First-principles data

With r2SCAN, we obtain for W4MnSi2 [I4/mcm] a formation enthalpy of -0.08 eV per atom.
With r2SCAN+rVV10, we obtain for AgSc2O2(PO4) [#14] a formation enthalpy of -2.86 eV per atom.
Calculations on CaPd5C3 [#147] with r2SCAN yield a formation enthalpy of -0.19 eV per atom.
Calculations on AuSn2SiAs3 [Pc] with r2SCAN+rVV10 yield a formation enthalpy of -0.05 eV per atom.
With r2SCAN+rVV10, we obtain for ScSbN [P4/nmm] a formation enthalpy of -0.95 eV per atom.
With r2SCAN+rVV10, we obtain for In2CrTe6 [#12] a formation enthalpy of -0.23 eV per atom.
Calculations on In3Sn2As3 [#160] with r2SCAN+rVV10 yield a formation enthalpy of -0.23 eV per atom.
Calculations on Y2PtO5 [#14] with r2SCAN yield a formation enthalpy of -2.68 eV per atom.
Calculations on MgNi2Pd5 [#123] with r2SCAN yield a formation enthalpy of -0.21 eV per atom.
As measured, KSb (P21/c) has a formation enthalpy of -82.42 kJ/mol (298.15 K, National Bureau of Standards selected value). Calculations on KSb [#14] with LAK yield a formation enthalpy of -0.56 eV per atom.
Calculations on CoAgSnGe2 [#113] with r2SCAN yield a formation enthalpy of 0.16 eV per atom.
Calculations on Li2CuFeO4 [P2/c] with r2SCAN+U yield a formation enthalpy of -1.57 eV per atom.
Calculations on ZrSi2S6 [#14] with r2SCAN+D4 yield a formation enthalpy of -1.09 eV per atom.
Experimentally, NaVO3 (C2/c) has a formation enthalpy of -1191.6 kJ/mol (monoclinic, 298 K). With r2SCAN, we obtain for α-sodium trioxovanadate(V) a formation enthalpy of -2.50 eV per atom.
With r2SCAN, we obtain for HfVF6 [R-3] a formation enthalpy of -3.69 eV per atom.
Calculations on VCu2Zn [#129] with r2SCAN yield a formation enthalpy of -0.05 eV per atom.
With r2SCAN, we obtain for MgSiF6 (magnesium silicofluoride) [#163] a formation enthalpy of -3.59 eV per atom.
With r2SCAN+rVV10, we obtain for AuVSe3 [P21/m] a formation enthalpy of -0.52 eV per atom.
With r2SCAN, we obtain for LaIn3O6 [#14] a formation enthalpy of -2.30 eV per atom.
With r2SCAN+rVV10, we obtain for TaPtTe3 [C2/m] a formation enthalpy of -0.39 eV per atom.
With r2SCAN+rVV10, we obtain for La2SiOSe4 [#4] (treated as non-magnetic) a formation enthalpy of -2.02 eV per atom.
With r2SCAN+rVV10, we obtain for VSbS3 [#62] a formation enthalpy of -0.80 eV per atom.
With r2SCAN+rVV10, we obtain for Mo5NiP2 [#5] a formation enthalpy of -0.32 eV per atom.
Calculations on Ge4As2S [#166] with r2SCAN+rVV10 yield a formation enthalpy of 0.07 eV per atom.
With r2SCAN, we obtain for Mg4Mn3Ga3 [#146] a formation enthalpy of -0.12 eV per atom.
Calculations on Mn2SiO5 [#58] with r2SCAN+U yield a formation enthalpy of -2.41 eV per atom.
In experiments on WO3 (monoclinic, P21/c), the formation enthalpy is -842.7 kJ/mol (298 K). With HSE06, we obtain for WO3 (tungstic oxide) [#129] a formation enthalpy of -2.12 eV per atom.
Calculations on NbWCN [#25] with r2SCAN yield a formation enthalpy of -0.70 eV per atom.
Calculations on AuGaSiO5 [#51] with r2SCAN yield a formation enthalpy of -1.67 eV per atom.
With r2SCAN+rVV10, we obtain for Cs4H2Te [#65] a formation enthalpy of -0.64 eV per atom.
Calculations on WCo2B [#63] with r2SCAN yield a formation enthalpy of -0.18 eV per atom.
With r2SCAN, we obtain for Ti7Ru4Os5Sb4 [#160] a formation enthalpy of -0.62 eV per atom.